chalcopyrite copper indium telluride, after r2SCAN+rVV10 structural relaxation by CAM-B3LYP -> calculated band gap 3.28 eV [observed: band gap 0.95 eV (chalcopyrite, 298 K)]
NaCl-type lithium bromide, based on the r2SCAN crystal structure by QSGW with the vertex -> calculated band gap 7.89 eV [observed: band gap 7.6 eV (NaCl structure)]
orthorhombic zinc monoantimonide (Pbca, no. 61) by DFT (PBEsol) -> calculated band gap 0.00 eV [observed: band gap 0.5 eV (298 K)]
rock-salt CsF (Fm-3m), on the r2SCAN structure by B3LYP -> calculated band gap 7.56 eV [observed: band gap 9.9 eV (rocksalt)]
Pb2O3 (P21/c) by r2SCAN+rVV10 -> calculated band gap 1.42 eV
Tl2Hg3Te4 (C2/c), on the r2SCAN+rVV10 structure by hybrid DFT (HSE06) -> calculated band gap 1.29 eV [observed: optical gap 0.9 eV (at an unstated temperature)]
Li2Mo2O5(SeO3)2 (Pmn21), on the r2SCAN structure by G0W0@HSE06 -> calculated band gap 5.06 eV
α-aluminum oxide by PBE0 -> calculated band gap 8.91 eV [observed: band gap 9.0 eV (α (corundum), approximate value)]
cesium bismuth bromide (P-3m1, no. 164), after r2SCAN+rVV10 structural relaxation by G0W0@r2SCAN -> calculated band gap 4.13 eV [observed: band gap 2.56 eV (undoped)]
TlCr<sub>5</sub>Se<sub>8</sub> (C2/m, no. 12) by HSEsol -> calculated band gap 0.86 eV
Cs<sub>3</sub>Cu<sub>2</sub>I<sub>5</sub> (Pnma, no. 62) by r2SCAN-L -> calculated band gap 2.71 eV [observed: optical gap 4.1 eV (300 K, lowest peak of the photoluminescence excitation spectrum)]
LiCu<sub>3</sub>TiS<sub>4</sub> (P-43m, no. 215) by PBE0 -> calculated band gap 3.33 eV [observed: band gap 2.23 eV (powder, diffuse reflectance)]